First-principles data

Calculations on Hg2Mn6CN in P4/mmm, No. 123 with DFT (PBE) yield a volume per atom of 13 Å³/atom.

Calculations on BaCaTi2O6 (barium calcium titanium oxide) in Cmcm, No. 63 with rigid-ion Morse (force field) (remark: doubtful) yield a volume per atom of 12 Å³/atom.

With DFT (PBEsol), we obtain for In2Al2N3As in Cm (+2.4% uniaxial strain along [010]) a volume per atom of 15 Å³/atom.

Calculations on zincblende tin carbide with BLYP yield a volume per atom of 18 Å³/atom.

Calculations on LuNbO4 (lutetium niobate) in P-4m2, No. 115 (at 10 GPa) with PET-OMat-S (machine-learned potential) yield a volume per atom of 11 Å³/atom.

With r2SCAN meta-GGA, we obtain for orthorhombic ruthenium diboride (+2.4% biaxial strain in the (001) plane) a volume per atom of 9 Å³/atom. In the lab, unstrained RuB2 (Pmmn) shows a volume of 8.97 Å³/atom (diffraction).

Calculations on Sc2InN3 (scandium indium nitride) in C2/m, No. 12 (C2/m order with 44% unlike pairs) with MACE-MPA-0 (machine-learned potential) yield a volume per atom of 12 Å³/atom.

Calculations on Ga2AlSb3 (gallium aluminum antimonide) in P3m1, No. 156 (+0.8% biaxial strain in the (0001) plane) with DFT (PBE) yield a volume per atom of 30 Å³/atom.